DFT results

With DD-PBE0, we obtain for Cs$_2$SrCdCl$_6$ in Fm$\bar{3}$m (+0.8% equibiaxial strain in (110)) a calculated energy gap of 7.4 eV. With vdW-DF3-opt1, we obtain for AgAlSe$_2$ in P$\bar{4}$m2 an atomic volume of 24 Å³ per atom. In experiments on AgAlSe2 (I-42d), the volume is 23.83 Å³/atom (diffraction). Calculations on Sc$_2$TeS in R$\bar{3}$m with HSE06 yield a calculated energy gap of 0.0 eV. With HISS, we obtain for La$_3$AlO in Pm$\bar{3}$m (+3.38% shear deformation between [110] and [001]) an electronic density of states near the Fermi level (within about 0.2 eV) of 0.470 states/eV per atom, a strain energy of 3.498 meV per atom and a τ$_{shear}$ of 1.355 GPa. With PET-OMat-S (machine-learned potential), we obtain for PdAu$_5$ in Cmmm a lowest optical-branch frequency at the BZ center (negative for an imaginary mode) of 68.18 1/cm. Calculations on AlB$_2$N$_3$ in Cm (under an applied pressure of 8 GPa) with r²SCAN+rVV10 yield a unit cell dimension a of 5.588 Å, a unit-cell parameter b of 2.611 Å, a c of 6.881 Å, a mass per unit volume of 3.045 g/cm^3, an average nearest-neighbour interatomic distance of 1.524 Å and a d$_{min}$(B–first shell) of 1.464 Å. Calculations on ZrSe$_3$ in P2$_1$/m with r²SCAN+D3(BJ) yield a lowest optical-branch frequency at the BZ center (negative for an imaginary mode) of 48.51 1/cm. Calculations on BaHfN₂ in No. 122 (in the BaTiN₂ lattice) with r²SCAN yield an average nearest-neighbour interatomic distance of 2.164 Å and an average distance from the Hf site to its 4 nearest neighbors of 2.009 Å. Calculations on HgIn$_2$TeSe$_3$ in Cm with r²SCAN+D3(BJ) yield an electron effective mass of 0.12 mₑ. With PBEsol, we obtain for LaInCN2O2 in P3m1 (remark: doubtful: the cell is unstable against strain in DFT) a stiffness matrix element C11 of 113.1 GPa, a stiffness matrix element C12 of 132.8 GPa, a stiffness matrix element C13 of 89.72 GPa, a stiffness matrix element C33 of 199.5 GPa and a stiffness matrix element C44 of 14.18 GPa. Calculations on BeSe in P4$_2$/mnm with DD-RSH-CAM yield a calculated lowest direct band-gap energy E$_{dir}$ of 4.736 eV. In the lab, BeSe (zincblende, F-43m) shows a smallest direct gap of 5.5 eV (direct gap at zone centre). Calculations on ZrTiV$_4$Mo$_6$ in C2/m with r²SCAN yield an electronic density of states near the Fermi level (within about 0.4 eV) of 1.038 states/eV per atom, a highest Γ-point phonon frequency of the simulation cell of 287.7 1/cm and an energy of mixing ΔE$_{mix}$ (reference states: TiV$_2$Mo$_3$ and ZrV$_2$Mo$_3$, both in space group Cmmm) of 7.116 meV per atom. With r²SCAN+rVV10, we obtain for Co$_2$PdSi$_2$ in P4/mbm an electronic density of states near the Fermi level (within about 0.2 eV) of 0.510 states/eV per atom. With DD-r²SCANH, we obtain for Cs3Br2Cl in Cmcm a calculated lowest direct band-gap energy E$_{dir}$ of 7.502 eV. Calculations on ZrV$_2$B$_6$ in P6/mmm (at the lattice parameters of NbV$_2$B$_6$) with WC yield a calculated energy gap of 0.0 eV. With SevenNet-0 (machine-learned potential), we obtain for ScTa$_2$Al$_4$ in I4/mmm a G$_{VRH}$ of 25.72 GPa, a VRH Young's modulus of 71.98 GPa, a stiffness matrix element C11 of 162.6 GPa, a stiffness matrix element C12 of 118.9 GPa, a stiffness matrix element C13 of 95.40 GPa and a stiffness matrix element C33 of 138.2 GPa. Calculations on BaTiN2 in P4/nmm with HISS yield a lowest optical-branch frequency at the BZ center (negative for an imaginary mode) of 84.38 1/cm. Calculations on CuZn$_2$AlS$_4$ in I$\bar{4}$ with PET-OMAD-S (machine-learned potential) yield an atomic volume of 19 Å³ per atom. With optB88-vdW, we obtain for WAl in P6$_3$/mmc an atomic volume of 16 Å³ per atom. Calculations on Mg$_2$CdHgTe$_4$ in I$\bar{4}$ with PBEsol yield a ΔE$_f$ of -0.5 eV atom⁻¹. Calculations on SrPdSi in P6$_3$/mmc with PET-MAD-S 1.6 (machine-learned potential) (remark: without LO-TO splitting) yield an ω$_{max}$(Γ) of 311 1/cm. Calculations on RuAuZnSn in F$\bar{4}$3m with PBEsol (remark: doubtful: the cell is unstable against strain in DFT) yield a stiffness matrix element C11 of 127.2 GPa, a stiffness matrix element C12 of 174.8 GPa and a stiffness matrix element C44 of 42.38 GPa. With HSE06+BSE, we obtain for CaO2 in Immm (-2.25% biaxial strain in the (100) plane) a binding energy E$_b$ of the lowest-energy direct exciton of 2.136 eV. With PET-MAD-S 1.6 (machine-learned potential), we obtain for Sc$_2$SbS in C2/m a highest Γ-point phonon frequency of the simulation cell of 279.5 1/cm. Calculations on NbRh$_2$Cu in Fm$\bar{3}$m with PBEsol (remark: without LO-TO splitting) yield an ω$_{max}$(Γ) of 214 1/cm. Calculations on Cs$_2$PdClBr$_3$ in Amm2 with PBEsol yield an aggregate shear-wave velocity V$_S$ of 1.238 km s⁻¹ and a θ$_D$^el of 120.3 K. Calculations on Hf$_2$TiSSe$_5$ in Cm (under an applied pressure of 6 GPa) with LDA yield an electronic density of states near the Fermi level (within about 0.2 eV) of 0.201 states/eV per atom. With HSE12s, we obtain for NiAs-type AlP (under an applied pressure of 4 GPa) an electronic density of states near the Fermi level (within about 0.2 eV) of 0.096 states/eV per atom. With mBEEF, we obtain for SrMgTl$_2$ in Fm$\bar{3}$m an atomic volume of 28 Å³ per atom. With PBEsol, we obtain for In$_4$Sb$_3$Bi in P$\bar{4}$3m (+4.5% equibiaxial strain in (001), other strain components zero) (remark: without LO-TO splitting) an ω$_{max}$(Γ) of 146 1/cm. With r²SCAN, we obtain for Ag2PbZrS2Se2 in C2 a lowest optical-branch frequency at the BZ center (negative for an imaginary mode) of 23.20 1/cm. With r²SCAN, we obtain for Cs2ThBr5I in I4mm (+1.6% uniaxial strain along [100]) (remark: without LO-TO splitting) an ω$_{max}$(Γ) of 187 1/cm.